Computed values

At the PBEsol level, AlNbC2 [R-3m] shows a bulk modulus of 252 GPa.
At the PBEsol level, InBPSb [R3m] (+3% equibiaxial strain in (0001)) shows a bulk modulus of 62 GPa.
At the PBEsol level, ZnO [F-43m] shows a bulk modulus of 145 GPa. Experiment gives ZnO (wurtzite, P63mc) a bulk modulus of 139 GPa (low-temperature limit).
At the PBEsol level, AuCu3-type ScIn3 [Pm-3m] shows a bulk modulus of 66 GPa.
At the PET-OMAD-S (machine-learned potential) level, Li2AuSn [F-43m] (P = 16 GPa) shows a bulk modulus of 137 GPa.
At the PBEsol level, WC-type HfS [P-6m2] shows a bulk modulus of 168 GPa.
At the PBE level, InAlO3 [R3m] shows a bulk modulus of 183 GPa.
At the PET-MAD-S 1.6 (machine-learned potential) level, B2 TiOs shows a bulk modulus of 211 GPa.
According to MACE-MPA-0 (machine-learned potential), MgCuO2 [R3m] has a bulk modulus of 119 GPa.
At the PET-OMAD-S (machine-learned potential) level, double perovskite Cs2AgInBr6 [Fm-3m] shows a bulk modulus of 27 GPa.
According to PBEsol, wurtzite ZnTe [P63mc] (at 4.5 GPa) has a bulk modulus of 70 GPa. When ZnTe (F-43m) at ambient pressure is measured, the bulk modulus is 51 GPa.
According to PBE, B3N2P [I-4m2] has a bulk modulus of 262 GPa.
According to PET-OMAD-S (machine-learned potential), Li4Zn4AsP3 [P-43m] has a bulk modulus of 65 GPa.
At the PET-OMAD-S (machine-learned potential) level, rocksalt ScSb [Fm-3m] (P = 3 GPa) shows a bulk modulus of 83 GPa. As measured, ScSb (Fm-3m) has a bulk modulus of 58 GPa (powder, synchrotron X-ray diffraction under pressure).
According to PBEsol, L12 Pt3Sc [Pm-3m] has a bulk modulus of 228 GPa.
At the PBEsol level, SrWS4 [I4_1/a] shows a bulk modulus of 38 GPa.
According to r²SCAN, B2 TiRu [Pm-3m] has a bulk modulus of 230 GPa.
According to r²SCAN, BaSiF6 [R-3m] has a bulk modulus of 65 GPa.
According to PBEsol, Heusler ZrAu2In has a bulk modulus of 143 GPa.
According to LDA, HfNi2Ga [Fm-3m] has a bulk modulus of 196 GPa.
At the r²SCAN level, rocksalt ScS shows a bulk modulus of 107 GPa.
According to PBEsol, MgCdSe2 [R-3m] has a bulk modulus of 68 GPa.
At the PBEsol level, Li2CaGeO4 [I-42m] shows a bulk modulus of 89 GPa.
According to PBEsol, 4H-Ge [P63/mmc] has a bulk modulus of 65 GPa. Measurements on Ge (diamond, Fd-3m) find a bulk modulus of 75 GPa (300 K).